Simulation summary

## HfNbSnB (space group P-3m1)
PBE results
formation energy: -0.51 eV per atom

## Heusler Co2ZrSn (space group No. 225)
r²SCAN results
net magnetization: 0.50 μ_B/atom
expt.: saturation moment per atom 0.4525 μB

## hexagonal CsBaAg4 (space group No. 191), no spin
r²SCAN results
D_calc: 5.93 g/cm3
cohesive energy: 2.47 eV per atom
Fermi-level density of states: 0.31 per eV per atom

## hexagonal CsLiSO4 (space group No. 173), gap: HSE06, wavelength: 589, thickness: 500
r2SCAN with independent particles and HSE06's gap results
ion-clamped dielectric constant within the independent-particle approximation (IPA): 2.40

## monoclinic Na3Cu2Fe2O8 (space group No. 6)
r2SCAN+U results
D_calc: 4.41 g/cm3
energy relative to the most stable decomposition products: 77 meV per atom
Fermi-level density of states: 0.39 per eV per atom

## cubic perovskite TlMnF3
r2SCAN+U results
theoretical bandgap: 3.41 eV

## orthorhombic Na3InCl6 (space group No. 63)
r2SCAN+rVV10 results
formation energy: -1.86 eV per atom

## cubic Li4CoCl6F (space group No. 216)
HSE06 results
theoretical smallest direct band-gap energy E_g,dir: 3.02 eV